compound  space group  system  experimental value  functional  result
HfGeSi₂O₈  I-4m2  -  -  PBE  lattice constant a 6.445 Å; unit-cell parameter c 6.032 Å; ρ 5.769 g/cm3; mean nearest-neighbour distance 1.710 Å; shortest O nearest-neighbour distance 1.629 Å; largest O–ligand distance in the first coordination shell 1.656 Å
In₂NAs  R3m  (0001)-plane biaxial strain: +1.6%  -  PBE  lattice constant a 4.001 Å; unit-cell parameter c 39.36 Å; ρ 5.816 g/cm3; mean nearest-neighbour distance 2.355 Å; shortest As nearest-neighbour distance 2.578 Å; largest As–ligand distance in the first coordination shell 2.691 Å
CdHgSeTe  R3m  +2% biaxial strain in the (0001) plane  -  PBE  lattice constant a 4.644 Å; unit-cell parameter c 21.94 Å; ρ 6.316 g/cm3; mean nearest-neighbour distance 2.771 Å; shortest Se nearest-neighbour distance 2.726 Å; largest Se–ligand distance in the first coordination shell 2.777 Å
Zn₃InGaO₆  R3m  -  -  PBEsol  lattice constant a 3.294 Å; unit-cell parameter c 41.47 Å; ρ 6.096 g/cm3; mean nearest-neighbour distance 1.975 Å; shortest In nearest-neighbour distance 2.188 Å; largest In–ligand distance in the first coordination shell 2.192 Å
GeSi2O6  C222  -  -  LDA  lattice constant a 5.111 Å; unit-cell parameter b 8.985 Å; unit-cell parameter c 5.646 Å; ρ 2.880 g/cm3; mean nearest-neighbour distance 1.621 Å
C40 VSi2  P6422  -  a = 4.562 Å (hexagonal), density 4.71 g/cm³ (CrSi2 type, X-ray)  r2SCAN  lattice constant a 4.532 Å; unit-cell parameter c 6.321 Å; ρ 4.746 g/cm3; mean nearest-neighbour distance 2.472 Å; shortest V nearest-neighbour distance 2.489 Å; largest V–ligand distance in the first coordination shell 2.649 Å
CsBiF₆  R-3  (0001)-plane biaxial strain: +0.5%  unstrained CsBiF6 (R-3): a = 7.93, c = 8.274 Å (diffraction)  PBE  lattice constant a 8.289 Å; unit-cell parameter c 8.451 Å; ρ 4.516 g/cm3; mean nearest-neighbour distance 2.187 Å; shortest F nearest-neighbour distance 2.041 Å; largest F–ligand distance in the first coordination shell 2.041 Å
TiNbGe₄  F222  -  -  r2SCAN  lattice constant a 5.025 Å; unit-cell parameter b 8.684 Å; unit-cell parameter c 8.812 Å; ρ 7.450 g/cm3; mean nearest-neighbour distance 2.628 Å
CsNi₃Sn₃  Pmmn  -  -  PBE  lattice constant a 4.278 Å; unit-cell parameter b 7.785 Å; unit-cell parameter c 8.860 Å
SrZnMnF7  C2  -  -  PBE+U  lattice constant a 10.55 Å; unit-cell parameter b 9.465 Å; unit-cell parameter c 5.855 Å; angle between the a and c axes of the conventional cell 114.7 degrees
Ga₅AlN₆  Cm  (001)-plane biaxial strain: -3.6%  -  PBEsol  lattice constant a 11.26 Å; unit-cell parameter b 3.056 Å; unit-cell parameter c 7.713 Å; ρ 5.945 g/cm3; mean nearest-neighbour distance 1.898 Å; shortest Al nearest-neighbour distance 1.871 Å
BaAg₂ZrTe₄  Cmm2  [100] axis strained uniaxially by +3%  -  PBE  lattice constant a 9.083 Å; unit-cell parameter b 10.60 Å; unit-cell parameter c 5.944 Å; ρ 5.538 g/cm3; mean nearest-neighbour distance 2.853 Å; shortest Zr nearest-neighbour distance 2.732 Å
HfTi₂VSi₄  Pmm2  under 4 GPa pressure  -  r2SCAN  lattice constant a 3.552 Å; unit-cell parameter b 7.351 Å; unit-cell parameter c 4.514 Å; ρ 6.164 g/cm3; mean nearest-neighbour distance 2.544 Å; shortest Ti nearest-neighbour distance 2.496 Å
GeSi₃  P-3m1  -  -  PBE  lattice constant a 3.895 Å; unit-cell parameter c 12.87 Å; ρ 3.082 g/cm3; mean nearest-neighbour distance 2.384 Å
Tl₃SbS₃  R3m  -  a = 9.519, c = 7.364 Å (diffraction)  PBE  lattice constant a 9.788 Å; unit-cell parameter c 7.666 Å; ρ 6.510 g/cm3; mean nearest-neighbour distance 2.719 Å
NaLuMn6O8  R3  -  -  PBE+U  lattice constant a 7.313 Å; unit-cell parameter c 12.62 Å